Computed values

Q: What does r2SCAN, of the electrons alone, at long wavelengths give for CsSnF3 [R3m]?
A: The refractive index n is 1.639 and the birefringence Δn is 0.004.

Task: estimate the HSE result for gamma-sodium tetrafluoroberyllate.
Answer: calculated minimum vertical gap between the valence and conduction bands 9.14 eV

Q: What does r2SCAN, of the electrons alone, at long wavelengths give for LuAuO2 [R-3m]?
A: The refractive index n is 2.334 and the birefringence Δn is 0.152.

Task: estimate the r2SCAN+rVV10 result for CsBiMgSe₃ [Cmcm].
Answer: enthalpy of formation -1.09 eV per atom

Task: estimate the r²SCAN result for ZrAl₃SiC₄ [P3m1].
Answer: magnetic moment 0.00 μB/atom

Task: estimate the HSE result for CdSbAsO₆ [P312].
Answer: calculated E_gap 3.75 eV

Q: What does GGA-PBE give for YPt₂Ga₂ [I4/mmm]?
A: The V/N is 19.0 Å³/atom.

Task: estimate the PBEsol, harmonic result for LiBeBr₃ [C2/c].
Answer: lowest zone-centre optic phonon wavenumber calculated with PBEsol (negative when imaginary) 49 cm^-1, highest zone-centre vibrational frequency in PBEsol neglecting LO–TO splitting 534 cm^-1, minimum phonon wavenumber over wave vectors that double the unit cell (DFT-PBEsol, negative when imaginary) 31 cm^-1, PBEsol minimum phonon frequency ω_min (negative if imaginary, otherwise set to 0) 0 cm^-1, maximum phonon frequency (PBEsol) 561 cm^-1 and mean vibrational frequency calculated with the PBEsol functional 195 cm^-1

Q: What does r2SCAN+rVV10 give for Tl₂SrSe₂ [R3̄m]?
A: The V/N is 31.4 Å³/atom.

Q: What does r²SCAN give for KNbO3 [R3]?
A: The ε∞ (r2SCAN) is 4.35.
Measurements on KNbO3 (Amm2) find an electronic permittivity of 4.69.

Q: What does HSE give for Na₂Zn₅Sc₂S₉ [P3m1]?
A: The calculated minimum vertical gap between the valence and conduction bands is 3.43 eV.

Q: What does r²SCAN give for RaAg₂ [Fd3̄m]?
A: The density ρ is 8.83 g/cm^3, the energy relative to competing phases is 175 meV/atom, the crystal binding energy relative to isolated atoms is 2.46 eV per atom and the electronic density of states at the Fermi level N(EF) is 0.28 per eV per atom.

Task: estimate the r2SCAN+rVV10 result for LiCaN [Pnma].
Answer: V/N 14.0 Å³/atom

Q: What does r²SCAN give for Sr₅Sn₃TeBr₁₄ [Imm2]?
A: The density ρ is 4.67 g/cm^3, the energy relative to competing phases is 40 meV/atom and the crystal binding energy relative to isolated atoms is 3.50 eV per atom.

Task: estimate the r2SCAN+rVV10 result for Ba4OI3Cl3 [P63mc].
Answer: frequency of the softest optical mode at the Brillouin-zone center 31 cm^-1, highest Γ-point phonon frequency including LO–TO splitting 344 cm^-1 and average frequency of the IR-active modes 97 cm^-1

Q: What does r²SCAN give for SmPtSn [Pnma]?
A: The density ρ is 11.35 g/cm^3, the energy relative to competing phases is 8 meV/atom and the electronic density of states at the Fermi level N(EF) is 0.48 per eV per atom.

Q: What does HSE give for La₃(B₃O₆)(BH₄)₂(BO₃)(OH) [Pm]?
A: The V/N is 13.2 Å³/atom.

Task: estimate the HSE result for Cs₂Zr₂O₅ [C2/m].
Answer: calculated minimum vertical gap between the valence and conduction bands 5.59 eV

Task: estimate the r2SCAN+rVV10 result for lanthanum monogermanide [Pnma] (remark: the magnetic order is undecided).
Answer: absolute DOS spin polarization at EF 25 %

Task: estimate the HSE result for NaCuHfSeS₂ [Cmcm].
Answer: calculated minimum vertical gap between the valence and conduction bands 1.24 eV and calculated band gap including spin-orbit coupling 1.22 eV

Q: What does r²SCAN give for Sr5Hg7Ti12O36 [Imm2]?
A: The calculated Kane energy at the minimum direct band gap is 0.05 eV.

Q: What does r2SCAN+rVV10 give for K2NaBP2 [C2/m]?
A: The dn_avg/dP is 17.32 10⁻³ per GPa, the stress-optical constant C_max is 102.2 per TPa, the maximum acousto-optic figure of merit M2 for longitudinal waves is 32.34 10⁻¹⁵ s³/kg and the highest value of the Brillouin figure n⁷p²/(ρv) is 1360.2 10⁻⁹ m² s/kg.

Q: What does r2SCAN+rVV10 give for cubic cesium tin bromide [Pm3̄m]?
A: The V/N is 38.5 Å³/atom.

Task: estimate the r2SCAN+rVV10, at 0 K, by one route result for SnGeP₂Se₆ [P1].
Answer: Ps 35.7 μC/cm2

Task: estimate the r²SCAN result for BiBeF₅ [P1].
Answer: electronic contribution to the dielectric constant 2.64

Task: estimate the HSE result for NaAgTa₂O₆ [R3].
Answer: calculated E_gap 3.67 eV

Q: What does r²SCAN give for Mg₂Ni₂Ga₃Al [Cm]?
A: The V/N is 15.3 Å³/atom.

Task: estimate the a learned potential, quasi-harmonic to first order, on a structure that the potential relaxed and DFT didn't result for BaIr₄As₁₂ [Im3̄].
Answer: direction-averaged linear CTE at room temperature (MLIP) 6.6 ppm/°C, average coefficient of linear thermal expansion between 300 and 1000 K from a machine-learned interatomic potential 6.9 ppm/°C, Grüneisen parameter γ at room temperature (MLIP) 1.29, MLIP-predicted isochoric thermal pressure coefficient at room temperature 2.69 MPa/K, lattice thermal expansion coefficient (1/a)(da/dT) at room temperature with an ML potential 6.6 ppm/°C and αb (300 K, MLIP) 6.6 ppm/°C

Q: What does r2SCAN+rVV10 give for CaY₂Te₃ [P3̄m1]?
A: The V/N is 29.8 Å³/atom.

Q: What does r²SCAN give for YSiB [P6₃/mmc]?
A: The V/N is 15.1 Å³/atom.

Task: estimate the GGA-PBEsol result for Zr₂CTe [P6₃/mmc].
Answer: electrical resistivity at 300 K 14.8 μΩ·cm

Task: estimate the a learned potential, on a structure that the potential relaxed and DFT didn't result for lithium sulfate [R3c].
Answer: equilibrium volume V0 from ML force field relaxation only (no DFT relaxation) 14.66 Å³/atom, formation energy from a machine-learning potential on its own relaxed structure without DFT relaxation -2.094 eV per atom and energy relative to competing phases from a machine-learning potential, on a geometry optimized with the potential but not with DFT 74 meV/atom
In the lab, Li2SO4 (P21/c) shows a volume of 11.70 Å³/atom (diffraction) and a formation enthalpy of -1434 kJ/mol (298 K).